Task: estimate the HSEsol result for PdCo8 (I4/mmm, #139).
Answer: theoretical energy gap 0.00 eV

Q: What does HSE12s+SOC give for TiNbC2 (R3m, #160)?
A: The theoretical energy gap is 0.00 eV.

Q: What does HISS give for CuCd2InSe4 (Cm, #8)?
A: The theoretical energy gap is 1.19 eV.
Experiment gives CuCd2InSe4 (alloy, F-43m) a band gap of 1.05 eV.

Task: estimate the DFT-HSE06 result for V2Al3Zn3 (C222).
Answer: theoretical energy gap 0.00 eV

Q: What does HISS+SOC give for AuPdSn (Imm2, #44) (remark: doubtful: it relaxed to a cell whose proportions differ from the given one's by over 8%)?
A: The theoretical energy gap is 0.00 eV.

Task: estimate the DFT-r2SCAN result for MgHgSe2 (R3m).
Answer: theoretical energy gap 0.64 eV

Task: estimate the DFT-HSE06 result for Cs2Mg2PBi (P4mm, #99).
Answer: theoretical energy gap 1.35 eV

Q: What does DFT (LDA) give for LaAgOSe (P4/nmm) (-1% uniaxial strain along [001])?
A: The theoretical energy gap is 1.05 eV.

Q: What does optPBE-vdW give for PbHfSe3 (P-1)?
A: The theoretical energy gap is 0.29 eV.

Q: What does DFT-HSE06 give for ZrMoSi2 (Pmc2_1, #26)?
A: The theoretical energy gap is 0.00 eV.

Q: What does DFT (LDA) give for Ga5N2As3 (Imm2)?
A: The theoretical energy gap is 0.00 eV.

Task: estimate the rSCAN result for ZrWO4 (Pc).
Answer: theoretical energy gap 0.00 eV

Task: estimate the r2SCAN+D3(BJ)-ATM result for LuScBiTe (P1, #1).
Answer: theoretical energy gap 0.00 eV

Q: What does DFT-PBEsol give for Sr2Fe2OS2Cl2 (I4/mmm, #139) (+1% uniaxial deformation along [001])?
A: The theoretical energy gap is 0.00 eV.

Q: What does optB88-vdW give for RuIn3 (P4_2/mnm, #136) (+3.6% shear, axes [001] and [110])?
A: The theoretical energy gap is 0.16 eV.

Task: estimate the DFT-r2SCAN result for Nb4CN3 (Amm2, #38).
Answer: theoretical energy gap 0.00 eV

Task: estimate the DFT-HSE06 result for TiIr2Al (Fm-3m, #225).
Answer: theoretical energy gap 0.00 eV

Task: estimate the DD-RSH-CAM result for TiSi3C4 (P3m1, #156) (under 7.5 GPa pressure).
Answer: theoretical energy gap 1.74 eV

Q: What does DFT-HSE06 give for Ca3SeC3 (Cmmm, #65) (+1.5% uniaxial deformation along [010])?
A: The theoretical energy gap is 1.02 eV.

Task: estimate the DD-r2SCANH result for BCl3 (P6_3/m, #176).
Answer: theoretical energy gap 8.90 eV

Task: estimate the DFT-HSE06 result for Cu6BSn2 (Fm-3m, #225).
Answer: theoretical energy gap 0.00 eV

Task: estimate the DFT-r2SCAN result for NaAlSe2 (I4/mcm, #140).
Answer: theoretical energy gap 2.99 eV

Q: What does DFT-HSE06 give for CsClF6 (R-3) (+0.8% biaxial strain in the (0001) plane)?
A: The theoretical energy gap is 4.60 eV.

Task: estimate the DFT-HSE06 result for Ca2SrWO6 (C2/m, #12).
Answer: theoretical energy gap 4.40 eV